Simulation summary

PBEsol predicts that La2Bi (I4/mmm) has a mean atomic volume of 32.7 Å^3/atom. PBE+D4 gives alpha-calcium metal (+1% biaxial strain in the (111) plane) a mean atomic volume of 41.9 Å^3/atom. Measurements on unstrained Ca (Fm-3m) find a volume of 43.63 Å³/atom (299 K, diffraction). PBEsol gives ZrRuPtSi2 (I-4m2) a mean atomic volume of 15.4 Å^3/atom. PET-OMat-S (machine-learned potential) gives w-boron nitride (-2.4% biaxial strain in the (10-10) plane) a mean atomic volume of 5.7 Å^3/atom. Experimentally, unstrained BN (F-43m) has a volume of 5.91 Å³/atom (diffraction). PBEsol predicts that B1 magnesium monoxide (-1.2% biaxial strain in the (001) plane) has a mean atomic volume of 9.2 Å^3/atom. As measured, unstrained MgO (Fm-3m) has a volume of 9.35 Å³/atom (300 K, diffraction). r2SCAN predicts that Mg3ZnO4 (P4/mmm) has a mean atomic volume of 9.4 Å^3/atom. PBEsol predicts that Ru3OsSi4 (Im-3m) has a mean atomic volume of 12.4 Å^3/atom. PBEsol gives LiIr (P-6m2) a mean atomic volume of 13.2 Å^3/atom. Measurements on LiIr (P-6m2) find a volume of 13.36 Å³/atom (diffraction).